Computed values

crystal, space group, case, theory, result, experiment
Ba1 Ca1 Mn1 O4, I4mm, -, DFT (r2SCAN), maximum site-projected spin moment 2.558 μB, -
β-Mn₂V₂O₇, C2/m, "biaxial ε∥ = -2.4%, (001) plane", hybrid DFT (HSE06), maximum site-projected spin moment 4.351 μB; E(ε) − E(0) 4.738 meV per atom; average of the two in-plane principal stresses (tension taken as positive) -2.446 GPa, "unstrained Mn2V2O7 (alpha, triclinic, P-1): ordered moment 5.19 μB (single crystal, for Mn, 4 K, single-crystal neutron diffraction refinement)"
Mn2 Ni1 O8, P3̄, parallel spin alignment, PBEsol+SOC, maximum site-projected spin moment 1.213 μB; maximum absolute site-resolved orbital moment m_orb 0.117 μB, -
Gd1 H6 Na1 Ru1, F4̄3m, -, SCAN+rVV10, maximum site-projected spin moment 6.882 μB, -